{"compound": "Ni2In-type MnPtGa", "method": "r2SCAN", "largest atomic moment [μB]": 4.03, "magnetisation [T]": 1.05, "size of the spin polarisation at Fermi level [%]": 2, "observed": "saturation moment per atom 1.05 μB (Ni2In type, powder, magnetometry)"}
{"compound": "Nb3Mn3C", "space_group": "Fd-3m", "method": "PBEsol", "largest atomic moment [μB]": 1.17, "magnetisation [T]": 0.35, "size of the spin polarisation at Fermi level [%]": 28, "lead of parallel spins over the best other order [meV per magnetic atom]": 6}
{"compound": "C2 Ga1 V4", "space_group": "#63", "method": "r2SCAN", "remark": "the magnetic order is undecided", "largest atomic moment [μB]": 0.28, "magnetisation [T]": 0.00, "size of the spin polarisation at Fermi level [%]": 0.00, "lead of parallel spins over the best other order [meV per magnetic atom]": -2}
{"compound": "A15 V3Pd", "space_group": "#223", "method": "r2SCAN", "largest atomic moment [μB]": 0.91, "magnetisation [T]": 0.00, "size of the spin polarisation at Fermi level [%]": 0.00, "lead of parallel spins over the best other order [meV per magnetic atom]": -36}